- ordered GaTe0.75S0.25 (No. 8): rVV10 bulk modulus 27 GPa
- ordered Zr0.5Ti0.5Si(100) surface (No. 31), 5.6 Å film: PBE work function φ 3.87 eV
- TiMoC(11-20) surface (No. 156), 6.0 Å film: PET-OMAD-S (machine-learned potential) surface energy per unit area 3.34 J m⁻²
- ordered Mg0.5Zn0.5O (No. 156), F replacing O (F_{O}) (next to 3 Mg and 1 Zn), 1 in 18: PBE calculated max. energy gap near E_F 1.503 eV, calculated E_gap (HOMO-LUMO) 0.000 eV; vs lab value: Mg0.5Zn0.5O (alloy, P63mc): band gap = 4.5 eV (film)
- HfCoSi, (110)-oriented film, about 8 Å thick (on the ordered crystal's own axes), with Ni for the outermost Co: PBE work function φ 3.86 eV
- In4Al2As3Sb3 (No. 156): PBEsol a-axis lattice constant 4.377 angstrom, lattice parameter c 21.41 angstrom
- PtPdGeSi (P21/m): PBE a-axis lattice constant 5.744 angstrom, lattice constant b 3.613 angstrom, lattice parameter c 6.173 angstrom, crystal density 10.43 g/cm^3, ⟨d_NN⟩ 2.467 angstrom, conventional unit cell angle β 90.35 °
- Ga2AlAsSb2(010) surface (No. 44), 8.5 Å film: revPBE surface energy per unit area 0.44 J m⁻²
- 3R-niobium diselenide (No. 160), two-dimensional crystal, 2 layers: PBE+D3(BJ) ⟨d_NN⟩ 2.594 angstrom, height difference Δz between the highest and lowest atoms 9.621 angstrom, mean spacing of neighbouring layers 6.248 angstrom
- zinc silicon nitride (No. 160), In replacing Zn (In_{Zn}), under -1% of biaxial strain in the (0001) plane (on the ordered crystal's own axes), 1 in 7: PBE a-axis lattice constant 3.055 angstrom, lattice parameter c 16.01 angstrom, mean distance between the dopant and its 4 nearest neighbours 2.102 angstrom, ΔV_atom/V_atom 1.550 %
- hafnium silicon telluride, I replacing Te (I_{Te}) in a sheet, under +0.5% of biaxial strain in its plane, 1 in 8: rev-vdW-DF2 (remark: doubtful) work function φ 4.64 eV
- Mo4GaS8(001) surface (No. 216), 9.7 Å film: r²SCAN+D3(BJ)-ATM (remark: doubtful) CBM depth below vacuum 5.17 eV
- WSSe (No. 156), two-dimensional crystal, 3 layers: vdW-DF-cx (remark: doubtful) CBM depth below vacuum 5.12 eV
- AgCuSn, (001) film, about 13 Å thick, with Au for the outermost Sn: PBEsol+D3(BJ) calculated energy gap 0.00 eV
- Mn5O8 (C2/m): r2SCAN (remark: doubtful: this method may have relaxed the cell to another structure than the given one) maximum local spin moment 3.777 μB; vs lab value: ordered moment = 3.8 μB (for Mn, 9 K, neutron powder diffraction)
- ordered Sn0.25Ge0.25Si0.5O2 (No. 6): PBE calculated energy gap 2.44 eV
- Be2YNbSi2 (No. 164), neutral missing Be atom (v_{Be}), 24-atom cell, from the pure elements: PBE energy of formation 0.75 eV
- Be6TeS5 (No. 8): PBEsol transverse elastic wave velocity in the polycrystal 4.415 km s⁻¹, elastic Debye temperature θ_D 585.1 K
- VGeSi (F222), (110) surface, 4.1 Å film: PBE density of states within about 0.2 eV of the Fermi energy 0.647 states/eV per atom
- A15 Mo3Os, neutral interstitial O (O_{i}), 32-atom cell: PBE density of states within about 0.4 eV of the Fermi energy 0.899 states/eV per atom
- Sn2PtS3Se3 (No. 8), two-dimensional crystal, 2 layers: r2SCAN hole effective mass m_h* harmonically averaged over directions 0.412 m0
- Sb4S3Te3 (C2/m), (010) surface, 6.1 Å film: PW91 CBM depth below vacuum 4.39 eV
- Mg3Cd (P63/mmc), (0001) surface, 10.1 Å film: PBE (remark: doubtful) D(E_F) 0.291 states/eV per atom
- Hf2ZrS2Se4 (No. 156), As replacing Se (As_{Se}) (site 3 of 4), 1 in 16: PBE+D3(BJ) ΔE_sub 2.00 eV